[PET-OMAD-S (machine-learned potential)] tetragonal SrPbTi2O6 (P4/mmm, tetragonal), (001)-plane biaxial strain: +1.2%: cell volume per atom = 12.1 Å^3/atom
[WC] cubic CoPt (Pm-3m, cubic), external pressure of 4 GPa: density of states within about 0.2 eV of the Fermi energy = 1.697 states/eV per atom, mean carrier speed at the Fermi energy = 2.349 10⁵ m/s, DOS spin polarization near E_F = -77.29 %, max. atomic spin moment m_s = 1.864 Bohr magnetons; vs measured: CoPt (P4/mmm): ordered moment = 1.7 μB (for Co, on a powder)
[PBE] tetragonal AlMoCo6 (P4/mmm, tetragonal): ΔE_f = -0.12 eV atom⁻¹
[PBEsol] cubic Rb4SnS4 (P-43m, cubic), fixed Cs4SnS4 cell: calculated minimum direct band gap = 1.852 eV
[PBE] cubic Na6AsPO8 (P23, cubic), external pressure of 5 GPa (remark: doubtful: the cell isn't fully relaxed): calculated energy gap = 3.52 eV
[PBE] hexagonal Al3Ge (P6_3/mmc, hexagonal), fixed Ga3Ge cell: density of states within about 0.2 eV of the Fermi energy = 0.492 states/eV per atom
[LDA] Cd3HgS4 (P-43m): Poisson's ratio from the Hill-averaged bulk and shear moduli = 0.374, polycrystalline longitudinal elastic wave velocity v_l = 3.953 km/s, transverse acoustic velocity v_T in polycrystalline form = 1.773 km/s, Debye temperature from elastic wave velocities = 205.1 K
[PBE] sinoite (disilicon dinitride oxide), +2% [100] uniaxial strain, lateral dimensions fixed (remark: without LO-TO splitting): highest optical phonon frequency at Γ = 1007 cm^-1
[PBE+U] orthorhombic Eu2Pd7P4 (Pmn2_1, orthorhombic): calculated E_g sampled on the k-grid (possibly larger than the full-zone gap, set to 0 when less than 0.1 eV) = 0.00 eV
[PBEsol] orthorhombic NbWO4 (Cmmm, orthorhombic), -1.5% strain applied along the [100] axis: longest W–neighbour distance in the first coordination sphere = 2.039 Å, average transverse strain = 0.314 %
[r²SCAN] tetragonal Sr2NbTiO6 (P4/mmm, tetragonal), (100)-plane biaxial strain: +4.5%: density of states within about 0.2 eV of the Fermi energy = 0.212 states/eV per atom
[LDA] hexagonal MoReS2Se2 (P-6m2, hexagonal), (0001)-plane biaxial strain: +1.5%: calculated energy gap = 0.00 eV
[LDA] rhombohedral Mg3Zn2O5 (R-3m, rhombohedral): cell volume per atom = 9.3 Å^3/atom
[PBE+D4] Al3As2Sb (I-4m2): orientationally averaged effective hole mass (harmonic average) = 0.212 m_e, Hill shear modulus = 36.60 GPa, E_VRH = 92.53 GPa, C11 = 122.1 GPa, C12 = 26.02 GPa
[PBE] cubic Sr2SmIn (Fm-3m, cubic): density of states within about 0.2 eV of the Fermi energy = 3.433 states/eV per atom, mean carrier speed at the Fermi energy = 0.682 10⁵ m/s, DOS spin polarization near E_F = 83.34 %, max. atomic spin moment m_s = 5.737 Bohr magnetons
[PBE] hexagonal cadmium(II) sulfide (P6_3mc, hexagonal), fixed CdSe cell (remark: doubtful): average electronic part of the relative permittivity = 6.696, polarization-averaged long-wavelength refractive index = 2.588; vs measured: unstrained CdS (P63mc): electronic permittivity = 5.26; unstrained CdS (greenockite, P63mc): refractive index = 2.5
[HSE06@PBE] monoclinic Pb7GeO8 (Cm, monoclinic): calculated minimum direct band gap = 1.985 eV
[PET-OMat-S (machine-learned potential)] hexagonal Ni6GaSi2 (P-62m, hexagonal) (remark: without LO-TO splitting): highest optical phonon frequency at Γ = 386 cm^-1
[PBE] monoclinic TaNbV2O10 (Pm, monoclinic), +1.12% [010]/[100] shear strain: orientationally averaged effective hole mass (harmonic average) = 2.656 m_e, strain energy per atom = 0.250 meV/atom, τ_shear = 0.470 GPa
[GLLB-SC] platinum(IV) selenide, free-standing 2D crystal, uniaxial strain ε_yy = +2.4%, y in-plane and ⊥ shortest lattice vector (remark: doubtful): average electron effective mass = 0.31 m_e
[PBE] cubic CaAu5 (F-43m, cubic): ΔE_f = -0.42 eV atom⁻¹
[PET-OMat-S+D3(BJ) (machine-learned potential)] monoclinic Sn3S2Se4 (C2/m, monoclinic), C2/m configuration, 44% heteroatomic pairs: energy relative to the C2/m ordering with 56% unlike pairs = -1.069 meV/atom
[PBEsol] tetragonal hafnium zirconate (P-4m2, tetragonal), (001)-plane biaxial strain: -2.25%: cell volume per atom = 10.6 Å^3/atom
[PBEsol+D3(BJ)] tetragonal TlGa2P3 (I-4m2, tetragonal) (remark: doubtful: it includes the strain energy of another functional's geometry): ΔE_f = -0.11 eV atom⁻¹